Computed values

DFT (r2SCAN) predicts that SnAuCuPd (#25) has a volume per atom of 16.4 Å³ per atom.
DFT-PBEsol gives Mn$_2$Co$_3$Fe$_5$ (#123) a ρ of 8.661 g cm⁻³, a ⟨d$_{NN}$⟩ of 2.412 Å, a cell parameter a of 2.786 Å, a c of 13.98 Å and an average nearest-neighbor distance at the 12-coordinate Mn site of 2.530 Å.
DFT-PBE predicts that Pd$_2$ZnMn (#47) has a volume per atom of 14.7 Å³ per atom.
DFT-PBE gives Co$_4$HfAs$_2$ (#31) a ΔE$_f$ of -0.39 eV per atom.
DFT-PBE gives Pb$_2$CdTe$_3$ (#164) a volume per atom of 32.8 Å³ per atom.
rSCAN gives Na2TiMoO6 (R3) (remark: doubtful) a harmonic mean of the directional hole effective masses of 3.022 mₑ.
rev-vdW-DF2 gives ordered VSe$_{0.25}$Te$_{1.75}$ (#156) a ρ of 6.652 g cm⁻³, a ⟨d$_{NN}$⟩ of 2.668 Å, a cell parameter a of 3.556 Å, a c of 26.80 Å and an average nearest-neighbor distance at the 6-coordinate V site of 2.678 Å.
PET-OMat-S (machine-learned potential) gives ZrWGe2 (P-6m2) a volume per atom of 18.8 Å³ per atom.
PBE+D3(BJ) gives Mo$_2$Ta$_2$O$_{11}$ (#166) (+0.75% uniaxial strain along [11-20]) a CBM effective mass of 0.71 mₑ.
DFT (r2SCAN) predicts that Ga$_3$BIn (#221) has a bulk elastic modulus of 62 GPa.
DFT-PBE predicts that Al$_2$Na$_2$SiSb (#99) (on the lattice of Na2Al2SiGe) (remark: doubtful) has an electronic density of states near the Fermi level (within about 0.2 eV) of 0.310 states/eV per atom.
DFT-PBEsol predicts that ordered Ba$_{0.25}$Ca$_{0.75}$O (#12) (-1.5% biaxial strain in the (010) plane) has a volume per atom of 15.1 Å³ per atom.
DFT-PBEsol predicts that WHfO$_5$ (#6) (+2% biaxial strain in the (001) plane) has a theoretical bandgap energy of 0.42 eV.
RPBE gives rutile tin dioxide (+3% biaxial strain in the (001) plane, other dimensions held) a wavenumber of the lowest-lying optical phonon at the Brillouin zone centre (negative if imaginary) of 131.2 cm-1.
DFT-PBE gives CaSr$_2$O$_3$ (#164) (+1.2% biaxial strain in the (0001) plane) (remark: without LO-TO splitting) a highest optical phonon frequency at Γ of 444 cm-1.
rigid-ion Morse (force field) gives Zn4SnSiO8 (F-43m) (remark: without LO-TO splitting) a highest optical phonon frequency at Γ of 918 cm-1.
DFT (r2SCAN) predicts that fluorite-type Ga$_2$Pt (#225) (-0.8% biaxial strain in the (001) plane) has an electronic density of states near the Fermi level (within about 0.2 eV) of 0.356 states/eV per atom, an average Fermi velocity of 11.26 10⁵ m/s, an E(ε) − E(0) of 0.598 meV atom⁻¹ and a direction-averaged in-plane stress σ$_{ip}$ (positive for tension) of -0.620 GPa.
PBE+D3(BJ) gives GaLaSe$_3$ (#167) (remark: doubtful: it includes the strain energy of another functional's geometry) a ΔE$_f$ of -1.14 eV per atom.
DFT-PBEsol gives α-bismuth triborate (-1.6% uniaxial strain along [001]) (remark: without LO-TO splitting) a highest optical phonon frequency at Γ of 1458 cm-1. Measurements on unstrained BiB3O6 (C2) find a highest zone-centre phonon of 1484 cm⁻¹ (single crystal, 300 K, polarized infrared reflectivity).
PBE+D3(BJ) predicts that ordered W$_{0.5}$Mo$_{0.5}$SeTe (#156) (at 4.5 GPa) has a volume per atom of 20.4 Å³ per atom.
optB86b-vdW predicts that LaYAl2O6 (I-42m) has a CBM effective mass of 0.66 mₑ.
HSE06@PBE predicts that zincblende zinc selenide (+2% biaxial strain in the (111) plane) has a theoretical minimum direct band gap of 1.870 eV. In experiments on unstrained ZnSe (F-43m), the band gap is 2.58 eV (298 K).
revPBE gives W$_2$CuLi$_2$O$_8$ (#2) (+1.5% uniaxial strain along [100]) a largest atomic spin magnetic moment of 0.565 μ_B. Measurements on unstrained W2CuLi2O8 (P-1) find an ordered moment of 0.65 μB (for Cu, 1.5 K, neutron powder diffraction).
DFT-PBEsol predicts that Sr4MgTi3O10 (I-4m2) has a cell parameter a of 3.880 Å, a c of 31.06 Å, a ρ of 4.819 g cm⁻³ and a ⟨d$_{NN}$⟩ of 2.093 Å.
rev-vdW-DF2 predicts that ordered W$_{0.75}$Mo$_{0.25}$Se$_2$ (#25) (+3% biaxial strain in the (010) plane) has a harmonic mean of the directional hole effective masses of 0.789 mₑ, an E(ε) − E(0) of 23.61 meV atom⁻¹ and a direction-averaged in-plane stress σ$_{ip}$ (positive for tension) of 5.944 GPa.
HSE06@PBE gives β-silicon nitride (-1.6% biaxial strain in the (0001) plane) a theoretical bandgap energy of 5.49 eV. Experiment gives unstrained Si3N4 (amorphous) a band gap of 5.0 eV (approximate value).
PW91 gives Ni$_2$CeSi$_2$ (#139) an electronic density of states near the Fermi level (within about 0.2 eV) of 1.237 states/eV per atom.
EAM (force field) gives AlCuCoW (#99) (+1% uniaxial strain along [100]) an E(ε) − E(0) of 0.204 meV atom⁻¹ and a uniaxial stress σ (positive in tension) of 0.484 GPa.
GW (G₀W₀@PBEsol) gives ordered Ga$_{0.5}$Al$_{0.5}$N (#156) a theoretical bandgap energy of 3.73 eV.
DFT-PBEsol predicts that SnInAg$_9$Au (#99) (+1% uniaxial strain along [001]) has an electronic density of states near the Fermi level (within about 0.4 eV) of 0.286 states/eV per atom, an E(ε) − E(0) of 0.199 meV atom⁻¹ and a uniaxial stress σ (positive in tension) of 0.192 GPa.
SevenNet-0 (machine-learned potential) gives Hf$_2$PbSnO$_6$ (#38) (-1% biaxial strain in the (010) plane) an E(ε) − E(0) of 2.077 meV atom⁻¹ and a direction-averaged in-plane stress σ$_{ip}$ (positive for tension) of -2.315 GPa.
HSEsol gives InSc$_2$YN$_4$ (#119) (+1.5% biaxial strain in the (001) plane) a theoretical minimum direct band gap of 1.788 eV.